Calculated properties

crystal; symmetry; system; functional; result; measured
(1 0 0)-oriented AlCuCa surface; Pnma; d_slab = 3.5 Å; HSE06; calculated bandgap energy 0.00 eV; -
(1 1 0)-oriented AgPdSc2 surface; Fm-3m; d_slab = 9.4 Å; AM05; WF 2.94 eV; -
(0 0 1)-oriented Pt2Co surface; Cmcm; d_slab = 5.7 Å; optPBE-vdW; WF 5.51 eV; -
PdAu8; I4/mmm; (110) surface, 18.2 Å film; PBEsol; WF 5.28 eV; -
RbBr2Cl; P-1; point defect Se_Br (4-fold site), substituted fraction x = 1/12; r2SCAN; "total spin moment per cell 1 μB; highest spin magnetic moment among all atomic sites 0.318 μB"; -
Fe6AlGa; Amm2; -; v2-sregTM; "density of states within about 0.4 eV of the Fermi energy 0.687 states/eV per atom; near-E_F spin polarization -22.18 %; highest spin magnetic moment among all atomic sites 2.263 μB"; -
Co4LaCa; F-43m; point defect Ta_Ca, substituted fraction x = 1/4; SOGGA; "density of states within about 0.4 eV of the Fermi energy 1.345 states/eV per atom; near-E_F spin polarization -41.01 %; total spin moment per cell 9.07 μB; highest spin magnetic moment among all atomic sites 0.801 μB"; -
NiTiBaAs2; -; (100)-oriented film, with a thickness of about 12 Å; PBEsol; "a-axis lattice constant 3.987 Å; unit cell dimension b 13.14 Å; average nearest-neighbor distance 2.583 Å; thickness between the outermost atoms 10.27 Å"; -
AlTi3C; R-3m; point defect W_Al, substituted fraction x = 1/7; SevenNet-l3i5 (machine-learned potential); ΔE_sub 1.31 eV; -
VAlO4; Pnc2; point defect Al_V×, 24-atom cell, μ_i = μ_i(pure element); PBEsol; energy of formation 2.45 eV; -
BaSrMgPd; R3m; -; r2SCAN; "a-axis lattice constant 4.620 Å; cell length c 25.12 Å; mass density 3.816 g/cm³; average nearest-neighbor distance 3.064 Å; shortest interatomic distance 2.667 Å"; -
AcHO2; P21; (100) surface, 8.5 Å film; HISS; calculated bandgap energy 4.84 eV; -
(1 0 0)-oriented BiCuBaAs surface; P4/nmm; d_slab = 4.4 Å; PBEsol; surface energy 0.56 J/m²; -
Pt2RhY; P4/mmm; -; r²SCAN-L; density of states within about 0.4 eV of the Fermi energy 0.865 states/eV per atom; -
SiGe; P2_1/m; point defect V_Si× (next to 2 Ge and 2 Si), 48-atom cell, Ge-rich growth conditions; PBEsol; energy of formation 2.26 eV; -
stannite CdCu2GeSe4; I-42m; point defect Hg_Cd, substituted fraction x = 1/5; HSE06; "calculated largest eigenvalue gap in the neighborhood of the Fermi level 0.769 eV; calculated HOMO-LUMO gap 0.769 eV"; undoped CdCu2GeSe4 (I-42m): band gap 1.14 eV (powder, external quantum efficiency edge)